Q: What does HSE06 give for Cu2ThAs2 in P-3m1, No. 164?
A: The volume is 20 Å³ per atom.

Q: What does r2SCAN give for AgPtK in Imma, No. 74?
A: The volume is 21 Å³ per atom.

Q: What does r²SCAN+rVV10 give for PdK6Te2 in P-62m, No. 189?
A: The volume is 38 Å³ per atom.

Q: What does r²SCAN+rVV10 give for BaH2SI2 in Pnma?
A: The volume is 28 Å³ per atom.

Q: What does r2SCAN give for NaAsF6 in Cm, No. 8?
A: The volume is 16 Å³ per atom.

Task: estimate the r2SCAN result for Y3MgAg4 in Im-3m.
Answer: volume 23 Å³ per atom

Q: What does r²SCAN+rVV10 give for Ta2B2O11C2 in Cm, No. 8?
A: The volume is 17 Å³ per atom.

Q: What does PBE give for NaLaHgI6 in P3?
A: The volume is 48 Å³ per atom.

Task: estimate the r2SCAN result for ThTaN3 in Pm-3m.
Answer: volume 13 Å³ per atom

Task: estimate the r2SCAN result for TiRu3B in Pm-3m.
Answer: volume 13 Å³ per atom

Q: What does r2SCAN give for Ir2LiGe in Fm-3m, No. 225?
A: The volume is 13 Å³ per atom.

Task: estimate the r²SCAN+rVV10 result for CoTlTe2 in P-3m1, No. 164.
Answer: volume 25 Å³ per atom

Task: estimate the r2SCAN result for NaSi2BO6 in P43212.
Answer: volume 12 Å³ per atom

Q: What does HSE06+D3 give for SnS2 in Pmmn, No. 59?
A: The volume is 22 Å³ per atom.

Task: estimate the r2SCAN result for Tl2Cu2Se3 in I4/mmm.
Answer: volume 24 Å³ per atom

Q: What does PBEsol give for Ta2O5 in I-4, No. 82?
A: The volume is 14 Å³ per atom.
Measurements on Ta2O5 (Pmmm) find a volume of 12.73 Å³/atom (diffraction).

Task: estimate the PBEsol result for Ga2AuMg6 in P-62m, No. 189.
Answer: volume 20 Å³ per atom

Task: estimate the r²SCAN+rVV10 result for InBePO4 in Pna21, No. 33.
Answer: volume 13 Å³ per atom

Q: What does r2SCAN give for Tc4Rh3B2C2 in Fmmm?
A: The volume is 11 Å³ per atom.

Task: estimate the r2SCAN result for Zr3Hf in P63/mmc, No. 194.
Answer: volume 23 Å³ per atom

Q: What does r2SCAN give for Pd4Li5 in P-3m1, No. 164?
A: The volume is 13 Å³ per atom.

Task: estimate the optB86b-vdW result for PtMgI6 in R-3, No. 148.
Answer: volume 33 Å³ per atom

Task: estimate the PBEsol result for HfIrSi in P-62m.
Answer: volume 15 Å³ per atom

Q: What does HSE06 give for ScCd2SbO6 in R3, No. 146?
A: The volume is 13 Å³ per atom.